We ran DFT (LDA) on InGa4P5 in R3m and found that its hole effective mass (harmonic mean over directions) is 0.244 m_e. We ran PBE+D3(BJ) on 3R-MoSe₂ and found that its hole effective mass (harmonic mean over directions) is 0.888 m_e. Experimentally, MoSe2 (phase not stated) has a hole mass of 0.67 m_e (monolayer, spin-resolved, lighter of two spin-split valence bands). We ran DFT-PBEsol on Cs3P2BrCl8 in C2/m and found that its hole effective mass (harmonic mean over directions) is 0.910 m_e and its excess enthalpy over a mechanical mixture of P-3m1 Cs₃P₂Cl₉ and P-3m1 Cs₃P₂Br₉ is 0.543 meV per atom. When Al₃Ga₃AsP₅ in Cm, No. 8 is calculated with DFT-PBEsol, the hole effective mass (harmonic mean over directions) is 0.255 m_e and the excess enthalpy over a mechanical mixture of Cm AlGaAs₂ and Cm AlGaP₂ is 1.748 meV per atom. When YSc₅N₆ in C2/m, No. 12 is calculated with DFT (r2SCAN), the hole effective mass (harmonic mean over directions) is 0.353 m_e. We ran PBE+D3(BJ) on Bi₂Te₃ in R-3m, No. 166 (remark: doubtful: the gap is so narrow that the bands may be inverted) and found that its hole effective mass (harmonic mean over directions) is 0.062 m_e. As measured, Bi2Te3 (R-3m) has a hole mass of 0.21 m_e (300 K). We ran rVV10 on GeBi₂S₂Te₂ in R3m, No. 160 and found that its hole effective mass (harmonic mean over directions) is 0.611 m_e, its Voigt–Reuss–Hill shear modulus is 17.92 GPa, its Young's modulus (Voigt–Reuss–Hill average) is 45.69 GPa, its elastic constant C11 is 68.20 GPa and its elastic constant C12 is 29.20 GPa. When Al₅InP₄As₂ in Cm, No. 8 is calculated with DFT-PBEsol, the hole effective mass (harmonic mean over directions) is 0.351 m_e and the excess enthalpy over a mechanical mixture of Cm In₃P₂As and Cm Al₃P₂As is 11.57 meV per atom. When Pb2ZrHfO6 in P4mm is calculated with DFT-PBE, the hole effective mass (harmonic mean over directions) is 0.629 m_e. When Al₄BSb₃As₂ in Cm, No. 8 is calculated with PBE+D4, the hole effective mass (harmonic mean over directions) is 0.189 m_e. We ran RPBE on ScInGaN₃ in P3m1, No. 156 and found that its hole effective mass (harmonic mean over directions) is 0.678 m_e. We ran DFT-PBEsol on ordered Mg₀.₇₅Zn₀.₂₅SiN₂ in P1, No. 1 and found that its hole effective mass (harmonic mean over directions) is 1.206 m_e and its excess enthalpy over a mechanical mixture of Pna21 ZnSiN₂ and Pna21 MgSiN₂ is -1.290 meV per atom. When LiInTe₂ in I4/mcm, No. 140 is calculated with DFT-PBEsol, the hole effective mass (harmonic mean over directions) is 0.412 m_e and the maximum phonon frequency at Γ (simulation cell) is 192.4 cm^-1. When ordered Mo₀.₅W₀.₅O₃ in P4mm, No. 99 is calculated with DFT (r2SCAN) (remark: doubtful), the hole effective mass (harmonic mean over directions) is 1.603 m_e. When Rb2Sn2Cl5Br in Cmmm is calculated with DFT (LDA), the hole effective mass (harmonic mean over directions) is 0.050 m_e and the maximum phonon frequency at Γ (simulation cell) is 243.4 cm^-1. We ran optB86b-vdW on YScAl₂O₆ in Imm2, No. 44 and found that its hole effective mass (harmonic mean over directions) is 1.160 m_e. When a nanosheet of WSSe in P-3m1, No. 164 (4-layer stack) is calculated with optB88-vdW, the hole effective mass (harmonic mean over directions) is 0.626 m_e. When ordered In₀.₂₅Sc₀.₁₂₅Ga₀.₁₂₅Al₀.₅N in Cm, No. 8 is calculated with mBJ (remark: doubtful), the hole effective mass (harmonic mean over directions) is 0.993 m_e. We ran DFT-PBE on ordered Cd₀.₅Mg₀.₅MoO₄ in P2, No. 3 (remark: doubtful) and found that its hole effective mass (harmonic mean over directions) is 1.794 m_e. We ran DFT-PBE on Sr₂PbBaHF₇ in Pm, No. 6 (remark: doubtful) and found that its hole effective mass (harmonic mean over directions) is 8.048 m_e. When LaSiGeNbO8 in I-4m2 is calculated with r2SCAN+rVV10 (remark: doubtful), the hole effective mass (harmonic mean over directions) is 1.015 m_e. When In2GaAl2As5 in Cm is calculated with DFT (LDA), the hole effective mass (harmonic mean over directions) is 0.098 m_e. We ran PBE+D3(BJ) on ordered Mg₀.₅Cd₀.₅Cl₂ in C2/m, No. 12 and found that its hole effective mass (harmonic mean over directions) is 1.459 m_e. When GeBiSbTe4 in R3m is calculated with vdW-DF-cx (remark: doubtful: the gap is so narrow that the bands may be inverted), the hole effective mass (harmonic mean over directions) is 0.199 m_e. When AlInGa2S6 in R3 is calculated with PBE+D3(BJ), the hole effective mass (harmonic mean over directions) is 0.639 m_e and the excess enthalpy over a mechanical mixture of R3c InGaS₃ and R3c AlGaS₃ is 2.294 meV per atom. When ordered GaP₀.₄As₀.₆ in Imm2, No. 44 is calculated with GLLB-SC, the hole effective mass (harmonic mean over directions) is 0.168 m_e. We ran DFT-PBE on HfTi₂Ni₃Sn₃ in Imm2, No. 44 and found that its hole effective mass (harmonic mean over directions) is 0.812 m_e. We ran DFT-PBEsol on InGaAlN₃ in P2₁, No. 4 and found that its hole effective mass (harmonic mean over directions) is 0.453 m_e. When Cu3VSeS3 in R3m is calculated with DFT-PBE, the hole effective mass (harmonic mean over directions) is 0.702 m_e, the Voigt–Reuss–Hill shear modulus is 24.12 GPa, the Young's modulus (Voigt–Reuss–Hill average) is 60.35 GPa, the maximum phonon frequency at Γ (simulation cell) is 430.6 cm^-1, the excess enthalpy over a mechanical mixture of P-43m Cu₃VS₄ and P-43m Cu₃VSe₄ is -1.643 meV per atom and the Poisson's ratio (Voigt–Reuss–Hill average) is 0.251. We ran r2SCAN+D3(BJ) on a nanosheet of ordered Hf₀.₅Zr₀.₅S₂ in C2/m, No. 12 (2-layer stack) and found that its hole effective mass (harmonic mean over directions) is 0.280 m_e. We ran r2SCAN+D3(BJ) on 3R-MoS₂ in R3m, No. 160 and found that its hole effective mass (harmonic mean over directions) is 0.707 m_e. When MoS2 (2H, P63/mmc) is measured, the hole mass is 0.8 m_e (in the basal plane, 20 K, ARPES). We ran rev-vdW-DF2 on rhombohedral CrCl3 in R-3 (remark: doubtful) and found that its hole effective mass (harmonic mean over directions) is 2.845 m_e.